Simulation summary

Formula & Symmetry & Case & Functional & Result & measured \\
\hline
ZnCu$_{3}$O$_{4}$ & #131 & - & DFT-r2SCAN & calculated E$_{g}$^dir 0.95 eV & - \\
ZrAlMnO$_{5}$ & #14 & - & r2SCAN+U & ΔE$_{f}$ -3.07 eV atom⁻¹ & - \\
Ga$_{3}$Ni$_{2}$Co$_{11}$ & #166 & double counting: fixed, bands: pbesol, kelvin: 600 & PBEsol+DMFT at 600 K with a fixed double counting & magnetic-ion character at the poorer band edge in DMFT, set to 0 if gapless or if a wide band determines the gap 0.00 %; site-averaged persistent magnetic moment μ_Co in DMFT 1.09 μB & - \\
Cr$_{2}$Se$_{2}$S & #2 & (321) surface & r2SCAN+rVV10 & γ$_{surf}$ 0.85 J m⁻² & - \\
Sr$_{2}$RbAsI$_{2}$ & #187 & - & DFT-r2SCAN & ΔE$_{f}$ -1.55 eV atom⁻¹ & - \\
Au$_{2}$Cu$_{2}$Mn$_{4}$N & #139 & - & DFT-r2SCAN & bulk elastic modulus 128 GPa & - \\
V$_{2}$TiO$_{4}$ & #40 & - & r2SCAN+U & ΔE$_{f}$ -2.62 eV atom⁻¹ & - \\
Sn$_{2}$CdAs$_{2}$ & #5 & - & r2SCAN+rVV10 & cell volume per atom 29.3 Å3/atom & - \\
TaVSbTe6 & P21/m & - & r2SCAN+rVV10 & density ρ 7.37 g/cm3; energy relative to competing phases 120 meV/atom; E$_{coh}$ 3.70 eV atom⁻¹; electronic density of states at the Fermi level N(E$_{F}$) 0.49 per eV per atom & - \\
GaMn$_{2}$Sb & #129 & - & DFT-r2SCAN & magnetic moment per atom 0.00 μB/atom & - \\
Sc$_{2}$MgO$_{4}$ & #2 & - & r2SCAN+U & magnetic moment per atom 0.00 μB/atom & - \\
BeCuO$_{2}$ & #131 & - & r2SCANh & magnetic moment per atom 0.00 μB/atom & - \\
Ca$_{3}$Se$_{4}$ & #164 & - & DFT-r2SCAN & ΔE$_{f}$ -1.88 eV atom⁻¹ & - \\
RuCr$_{2}$Sb$_{6}$ & #14 & - & r2SCAN+rVV10 & ΔE$_{f}$ -0.15 eV atom⁻¹ & - \\
barium arsenate & #166 & - & DFT-r2SCAN & cell volume per atom 15.8 Å3/atom & volume = 15.63 Å³/atom (diffraction) \\
K$_{4}$BN$_{2}$Cl & #14 & - & DFT-r2SCAN & density ρ 2.02 g/cm3; energy relative to competing phases 48 meV/atom; E$_{coh}$ 3.49 eV atom⁻¹ & - \\